Calculated properties

cobalt uranium oxide (CoUO4) (space group Imma); r²SCAN+U; Neel temperature: 10 K; mean field temperature: 15 K; Curie Weiss temperature: 2.5 K; magnon bandwidth: 3.8 meV; fastest magnon speed: 1.2 km/s; slowest magnon speed: 0.51 km/s; vs lab value: Néel temperature = 12 K (orthorhombic), Curie-Weiss temperature = -23 K
iridium(IV) sulfide (IrS2) (space group Pnma); GW (G0W0 from r²SCAN); calculated band gap: 1.01 eV; vs lab value: band gap = 0.9 eV (powder, 300 K, optical absorption)
Zr2GeSb (space group R-3m); r²SCAN; electrons per atom (filled shells, Sb 5s): 1.5; band centre from the Fermi level (filled shells, Sb 5s): -9.94 eV; electrons per atom (filled shells, Sb 5p): 3.7; band centre from the Fermi level (filled shells, Sb 5p): -3.18 eV
Nd11Ni4In9 intermetallic (space group Cmmm); r²SCAN; volume: 25.7 Å³/atom
CeCu2In (space group Fm-3m); r²SCAN; states at the Fermi level per eV per atom of its element (Ce 5d): 0.41; states at the Fermi level per eV per atom of its element (Ce 4f): 2.26; states at the Fermi level per eV per atom of its element (Cu 3d): 0.084; states at the Fermi level per eV per atom of its element (In 5s): 0.009; states at the Fermi level per eV per atom of its element (In 5p): 0.32
RhZnGe (space group P4/nmm); r²SCAN; colour CIELAB (L*): 67; colour CIELAB (a*): 6; colour CIELAB (b*): -5; colour CIELAB (C*): 8
Ca3Mg3Ga8 intermetallic (space group Immm); r²SCAN; nearest neighbours (Ga–Ga): 2.56 Å; nearest neighbours (Mg–Ga): 2.73 Å; nearest neighbours (Ca–Ga): 3.10 Å
zirconium iron arsenide (ZrFe4As2) (space group P42/mnm); r²SCAN; states at the Fermi level per eV per atom of its element (Zr 4d): 0.55; states at the Fermi level per eV per atom of its element (Fe 3d): 0.73; states at the Fermi level per eV per atom of its element (As 4s): 0.017; states at the Fermi level per eV per atom of its element (As 4p): 0.11
lead holmium copper selenide (PbHoCuSe3) (space group Pnma); r²SCAN; nearest neighbours (Cu–Se): 2.42 Å; nearest neighbours (Ho–Se): 2.82 Å; nearest neighbours (Pb–Se): 3.14 Å
Ag2Te2O7 (space group Imma); r²SCAN; mean Bader charge (Ag): 0.78 e; mean Bader charge (Te): 3.41 e; mean Bader charge (O): -1.20 e
calcium tantalum tungsten oxide (Ca2TaWO6) (space group P21/m); r²SCAN+U; energy above hull: 86 meV/atom; density: 7.32 g/cm³
strontium nickel oxide (Sr3Ni2O6) (space group I4/mmm); r²SCAN+U; shear modulus: 61.6 GPa; Young's modulus: 157 GPa; Poisson ratio: 0.27; density: 5.43 g/cm³; hydrostatic bulk modulus: 114 GPa; universal anisotropy index: 0.11
CsH2BrF8 (space group C2/m); r²SCAN; energy of formation: -1.58 eV/atom
manganese palladium antimonide (MnPd4Sb) (space group C2/m); r²SCAN; states at the Fermi level per eV per atom of its element (Mn 3d): 0.21; states at the Fermi level per eV per atom of its element (Pd 4d): 0.25; states at the Fermi level per eV per atom of its element (Sb 5s): 0.058; states at the Fermi level per eV per atom of its element (Sb 5p): 0.47
LaAg4Zn8 (space group I4/mmm); r²SCAN; reflectance (450 nm): 59 %; reflectance (550 nm): 73 %; reflectance (633 nm): 70 %; reflectance (650 nm): 71 %
lanthanum platinum indium boride (La2Pt6InB) (space group R-3m); r²SCAN; volume: 19.1 Å³/atom
NbFe6Al5 intermetallic (space group Immm); r²SCAN; states at the Fermi level: 0.52 per eV per atom
Ca3Zn8In (space group R3m); r²SCAN; reflectance (450 nm): 80 %; reflectance (550 nm): 80 %; reflectance (633 nm): 78 %; reflectance (650 nm): 77 %
MgNi2O4 (space group Cm); r²SCAN+U shifted to the HSE06 gap; refractive index at 589 nm (at 7° from c): 2.88; refractive index at 589 nm (along b): 3.02; refractive index at 589 nm (nearly perpendicular to the bc plane): 3.13
thallium indium neptunium chloride (TlIn2NpCl6) (space group C2/m); r²SCAN+U; magnetisation: 0.13 T
lithium vanadium chloride (Li5VCl8) (space group Cmmm); r²SCAN+U; distance to the next valence band of its spin: 0.00 eV
(H3O)2H2P2O6 (space group Pccn); r²SCAN+rVV10; electrons per atom (filled shells, H 1s): 0.4; band centre from the valence band top (filled shells, H 1s): -7.86 eV; electrons per atom (filled shells, P 3p): 1.5; band centre from the valence band top (filled shells, P 3p): -5.33 eV; electrons per atom (filled shells, O 2p): 5.0; band centre from the valence band top (filled shells, O 2p): -3.69 eV
CuHPO3·2H2O (space group P21/c); r²SCAN+rVV10; nearest neighbours (H–O): 0.97 Å; nearest neighbours (H–P): 1.40 Å; nearest neighbours (P–O): 1.52 Å; nearest neighbours (Cu–O): 1.92 Å
RbKPtP2 (space group Cmcm); HSE06; calculated band gap: 1.24 eV
Ca3TeSe2 (space group Immm); r²SCAN+rVV10; electrons per atom (filled shells, Te 5s): 1.8; band centre from the valence band top (filled shells, Te 5s): -10.07 eV; electrons per atom (filled shells, Te 5p): 5.4; band centre from the valence band top (filled shells, Te 5p): -1.57 eV; electrons per atom (filled shells, Se 4p): 5.4; band centre from the valence band top (filled shells, Se 4p): -1.91 eV
C18H12N4 (space group P-1); r²SCAN+rVV10 shifted to the HSE06 gap; calculated onset above band gap: 0.00 eV; onset of direct absorption at 10 per μm: 2.20 eV; direct absorption at 589 nm: 0.00 per μm; efficiency of an ideal solar cell 0.5 μm thick by direct absorption: 18.9 %
Y5Cu2Bi intermetallic (space group I4/mcm); r²SCAN; electrons per atom (filled shells, Bi 6p): 3.8; band centre from the Fermi level (filled shells, Bi 6p): -3.01 eV
Ta6RhIr5 (space group Immm); r²SCAN; volume: 15.8 Å³/atom
SrPd intermetallic (space group Pnma); r²SCAN; plasma frequency: 1.39 eV; rms Fermi velocity: 3.64 ×10⁵ m/s; resistivity times mean free path: 110 ×10⁻¹⁶ Ω m²; lowest plasma frequency: 1.29 eV; highest plasma frequency: 1.51 eV; resistivity times mean free path along best axis: 90.5 ×10⁻¹⁶ Ω m²
Sr3LaMg4 intermetallic (space group P4/mmm); r²SCAN; plasma frequency: 3.01 eV; rms Fermi velocity: 3.77 ×10⁵ m/s; resistivity times mean free path: 22.6 ×10⁻¹⁶ Ω m²; lowest plasma frequency: 2.19 eV; highest plasma frequency: 3.35 eV; resistivity times mean free path along best axis: 19.0 ×10⁻¹⁶ Ω m²
SnSeS (space group C2/m); r²SCAN+rVV10; gap slope with pressure: -118 meV/GPa; calculated gap slope with log volume: 2.81 eV; calculated least direct gap slope with log volume: 2.48 eV; hydrostatic bulk modulus: 23.7 GPa
CsLuP2O7 (space group P21/c); r²SCAN; electron mass (along [10−1]): 0.47 m_e; electron mass (along b): 0.49 m_e; electron mass (at 6° from [101]): 0.53 m_e